Simulation summary

| Compound | Space group | System | Theory | Remark | Result | expt. |
|---|---|---|---|---|---|---|
| Cd2Hg3Se2Te3 | Cm | - | r²SCAN | - | cell volume per atom 32.8 Å³/atom | - |
| demicheleite-(Cl) (bismuth sulfochloride) | - | +0.5% (001) biaxial strain | r²SCAN | - | theoretical bandgap 2.14 eV | unstrained BiSCl (Pnma): band gap = 1.89 eV (experimental value quoted from Springer Materials) |
| ZrVN2 | P4/mmm | - | MACE-MPA-0 (machine-learned potential) | not the ground state | lowest zone-centre optic mode frequency (negative when imaginary) 99.26 1/cm | - |
| GeTeO4 | Cmmm | - | PBEsol | - | largest Ge–ligand distance in the first coordination shell 1.966 Å | - |